Calculated properties

With HISS+SOC, we obtain for GeSiTa2Ti2 (space group P4mm) (+1.5% shear strain between [110] and [001]) an electronic density of states near the Fermi level (within about 0.2 eV) of 0.362 states/eV per atom, an E_strain of 0.916 meV atom⁻¹ and a τ of 1.292 GPa.
Calculations on BrClF2PdRb2 (space group Amm2) with PBEsol (remark: doubtful) yield an electron band mass of 0.82 m_e.
Calculations on InPt2W (space group P4/mmm) with HSE06 yield a lowest optical-branch frequency at the BZ center (negative for an imaginary mode) of 76.60 1/cm.
With rSCAN, we obtain for Al3GaSc2 (space group R-3m) (remark: doubtful: it includes the strain energy of another functional's geometry) a heat of formation of -0.57 eV/atom.
Calculations on Nb3Mo2Co (space group P4/mmm) with HSE06 yield a calculated E_g of 0.00 eV.
With r2SCAN, we obtain for BaBiFMg (space group P4/nmm) (+1% biaxial strain in the (001) plane) an atomic volume of 27.2 Å³ per atom.
Calculations on L12 Fe3Ga (space group Pm-3m) (-2% biaxial strain in the (001) plane) with vdW-DF2 yield an atomic volume of 12.9 Å³ per atom. Experimentally, unstrained Fe3Ga (Pm-3m) has a volume of 12.67 Å³/atom (diffraction).
Calculations on Ag2Li2SeTe (space group P-6m2) with r2SCAN+D3(BJ) (remark: doubtful: it includes the strain energy of another functional's geometry) yield a heat of formation of -0.56 eV/atom.
With HSE06@PBE, we obtain for rubidium hexabromoplatinate (space group Fm-3m) (on the lattice of Rb2PtCl6) a calculated direct band gap of 1.755 eV.
With r2SCAN, we obtain for AlCu2Pt (space group I-4m2) a lowest optical-branch frequency at the BZ center (negative for an imaginary mode) of 110.7 1/cm.
With MACE-MPA-0 (machine-learned potential), we obtain for Mg3Rh4Zr (space group P4/mmm) a lowest optical-branch frequency at the BZ center (negative for an imaginary mode) of 114.1 1/cm.
With PBEsol+D3, we obtain for LiAg3I4 (space group I-42m) (+2% biaxial strain in the (001) plane) an atomic volume of 32.7 Å³ per atom.
With LDA, we obtain for Cu3In (space group I4/mmm) (remark: doubtful: it includes the strain energy of another functional's geometry) a heat of formation of 0.01 eV/atom.
With PBEsol, we obtain for AgBaGe2Zn (space group I-4m2) an atomic volume of 21.5 Å³ per atom.
With PET-OMAD-S (machine-learned potential), we obtain for GeHgRb2Se4 (space group I-42m) a single-crystal elastic constant C44 of 6.69 GPa, a ν_H of 0.291, a longitudinal sound speed in the polycrystalline material of 2.519 km s⁻¹, a polycrystalline transverse sound velocity of 1.368 km s⁻¹ and a Θ_D (elastic) of 148.2 K.
Calculations on TaNbGe (space group Fmmm) (-1% uniaxial strain along [001]) with r2SCAN (remark: without LO-TO splitting) yield a highest phonon wavenumber at q = 0 (without LO–TO splitting) of 308 1/cm.
Calculations on Ca5SrTe6 (space group C2/m) with HSE06 yield a lowest optical-branch frequency at the BZ center (negative for an imaginary mode) of 70.77 1/cm.
Calculations on HgSb2S2Cl2 (space group C2/m) (on the lattice of HgSb2Se2Cl2) with PBEsol yield a lowest optical-branch frequency at the BZ center (negative for an imaginary mode) of 15.96 1/cm.
With r2SCAN, we obtain for TiSiO4 (space group Pnc2) a reciprocal of the direction-averaged inverse hole effective mass of 1.454 m_e.
Calculations on AuLaSn (space group P6_3mc) (+1% biaxial strain in the (0001) plane) with OFR2 yield an atomic volume of 25.7 Å³ per atom.
Calculations on Br2CaF4SbTl (space group C2) with HSE06 yield a calculated E_g of 3.91 eV.
Calculations on Ta3TiW2 (space group Cmm2) with HSE06 yield a heat of formation of 0.02 eV/atom.
With r2SCAN, we obtain for CrMoV2 (space group Cmmm) an electronic density of states near the Fermi level (within about 0.4 eV) of 0.896 states/eV per atom.
With PBEsol, we obtain for BCaRh2Zn2 (space group P4/mmm) an electronic density of states near the Fermi level (within about 0.2 eV) of 0.365 states/eV per atom, a Voigt–Reuss–Hill shear modulus of 69.77 GPa, a Young's modulus E in the Hill approximation of 176.8 GPa, a single-crystal elastic constant C11 of 310.2 GPa, a single-crystal elastic constant C12 of 70.43 GPa and a single-crystal elastic constant C13 of 55.74 GPa.